According to PBE+D3(BJ), WMoS4 [Pm, no. 6] ((001) in-plane biaxial strain of +2.25%, no out-of-plane cell relaxation) (remark: without LO-TO splitting) has a highest zone-center phonon frequency of 440 cm-1. At the rigid-ion Morse (force field) level, Cu2O [Pn-3m, no. 224] ([111] axis strained uniaxially by -1.5%) (remark: without LO-TO splitting) shows a highest zone-center phonon frequency of 713 cm-1. In experiments on unstrained Cu2O (Pn-3m), the highest zone-centre phonon is 79 meV, or 637 cm⁻¹ (Γ4- (Γ15-) mode). At the PBE+D3(BJ) level, beta-GaSe [P63/mmc] (remark: without LO-TO splitting) shows a highest zone-center phonon frequency of 303 cm-1. As measured, it has a highest zone-centre phonon of 306.4 cm⁻¹ (hexagonal layered (beta), single crystal, Raman scattering). At the GGA-PBE level, alpha-NiS (remark: without LO-TO splitting) shows a highest zone-center phonon frequency of 273 cm-1. As measured, NiS (R3m) has a highest zone-centre phonon of 370 cm⁻¹ (Raman). At the GGA-PBE level, NiSb3 [Im-3] (remark: without LO-TO splitting) shows a highest zone-center phonon frequency of 213 cm-1. According to r²SCAN, rock salt TiC [Fm-3m, no. 225] (remark: doubtful; without LO-TO splitting) has a highest zone-center phonon frequency of 514 cm-1. According to PET-OMat-S (machine-learned potential), Ru3CoNi8 [Pmmm, no. 47] (remark: without LO-TO splitting) has a highest zone-center phonon frequency of 245 cm-1. At the LDA level, B2 RuAl [Pm-3m, no. 221] (remark: without LO-TO splitting) shows a highest zone-center phonon frequency of 327 cm-1. At the PET-MAD-S 1.6+D3(BJ) (machine-learned potential) level, CdTeMoO6 [P-42_1m, no. 113] (under biaxial strain of +1% in the (001) plane) (remark: without LO-TO splitting) shows a highest zone-center phonon frequency of 938 cm-1. At the Tersoff (force field) level, Ge5Si3 [P3m1] (-1.6% uniaxial strain along [11-20]) (remark: without LO-TO splitting) shows a highest zone-center phonon frequency of 508 cm-1. At the r²SCAN level, h-MgO [P63/mmc] (at 4 GPa) (remark: without LO-TO splitting) shows a highest zone-center phonon frequency of 573 cm-1. As measured, MgO (rocksalt, Fm-3m) at ambient pressure has a highest zone-centre phonon of 396 cm⁻¹ (single crystal, 300 K, infrared spectroscopic ellipsometry). According to PET-OMat-S+D3(BJ) (machine-learned potential), In8PAs7 [R3] (remark: without LO-TO splitting) has a highest zone-center phonon frequency of 300 cm-1. At the r²SCAN level, TiFe [Pm-3m] (+3.6% biaxial strain in the (001) plane) (remark: without LO-TO splitting) shows a highest zone-center phonon frequency of 235 cm-1. At the GFN1-xTB (tight binding) level, Pb3ZnTe4 [R-3m, no. 166] (remark: without LO-TO splitting) shows a highest zone-center phonon frequency of 164 cm-1. According to GGA-PBEsol, MgZnSe2 [R-3m] (remark: without LO-TO splitting) has a highest zone-center phonon frequency of 272 cm-1. At the GGA-PBEsol level, Li4PCl [R-3m, no. 166] (under biaxial strain of -1.5% in the (0001) plane) (remark: without LO-TO splitting) shows a highest zone-center phonon frequency of 499 cm-1. According to MACE-MPA-0 (machine-learned potential), Ag2TaNbO6 [P4/m, no. 83] (remark: without LO-TO splitting) has a highest zone-center phonon frequency of 828 cm-1. At the GGA-PBE level, RbSnBr3 [Pm-3m, no. 221] ((111) in-plane biaxial strain of +1%, no out-of-plane cell relaxation) (remark: without LO-TO splitting) shows a highest zone-center phonon frequency of 42 cm-1. According to PET-MAD-S 1.6 (machine-learned potential), Cs2CuBiI6 [P4/mmm, no. 123] (remark: without LO-TO splitting) has a highest zone-center phonon frequency of 118 cm-1. At the PBEsol+D3 level, KRbAu2 [Fm-3m, no. 225] (under biaxial strain of -2.4% in the (001) plane) (remark: without LO-TO splitting) shows a highest zone-center phonon frequency of 125 cm-1. According to SevenNet-l3i5 (machine-learned potential), Sr2PbSnO6 [P4/mmm, no. 123] (remark: without LO-TO splitting) has a highest zone-center phonon frequency of 663 cm-1. According to GGA-PBE, GaN (remark: without LO-TO splitting) has a highest zone-center phonon frequency of 654 cm-1. When it is measured, the highest zone-centre phonon is 692 cm⁻¹ (300 K, inelastic x-ray scattering). At the PET-OMat-S (machine-learned potential) level, GdCr2Ge2 [I4/mmm] (remark: without LO-TO splitting) shows a highest zone-center phonon frequency of 291 cm-1. According to SevenNet-0+D3(BJ) (machine-learned potential), ScGaAlInO6 [R3, no. 146] ([0001] axis strained uniaxially by -1.5%) (remark: without LO-TO splitting) has a highest zone-center phonon frequency of 660 cm-1. At the GGA-PBEsol level, ScInGa2O6 [P3m1, no. 156] (at p = 4 GPa) (remark: without LO-TO splitting) shows a highest zone-center phonon frequency of 732 cm-1. At the GGA-PBEsol level, a sheet of ZnGeCl6 (remark: without LO-TO splitting) shows a highest zone-center phonon frequency of 350 cm-1. At the GGA-PBEsol level, Ba2Zn3As2O2 [I4/mmm, no. 139] (remark: without LO-TO splitting) shows a highest zone-center phonon frequency of 405 cm-1. At the GFN1-xTB (tight binding) level, InN (under biaxial strain of +1.5% in the (0001) plane) (remark: without LO-TO splitting) shows a highest zone-center phonon frequency of 423 cm-1. When InN (F-43m) is measured, the highest zone-centre phonon is 457 cm⁻¹ (film, Raman scattering). At the r²SCAN level, MgSeO4 [Cmcm] (remark: without LO-TO splitting) shows a highest zone-center phonon frequency of 970 cm-1. According to non-SCC DFTB (tight binding), SiC [Amm2, no. 38] (under biaxial strain of +1% in the (001) plane) (remark: without LO-TO splitting) has a highest zone-center phonon frequency of 898 cm-1. When unstrained SiC (3-layer polytype, F-43m) is measured, the highest zone-centre phonon is 795 cm⁻¹ (Raman). According to AM05, ReO3-type WO3 ((001) in-plane biaxial strain of +1%, no out-of-plane cell relaxation) (remark: without LO-TO splitting) has a highest zone-center phonon frequency of 565 cm-1. According to GGA-PBE, CuAu-ordered Ga2SbAs (remark: without LO-TO splitting) has a highest zone-center phonon frequency of 224 cm-1.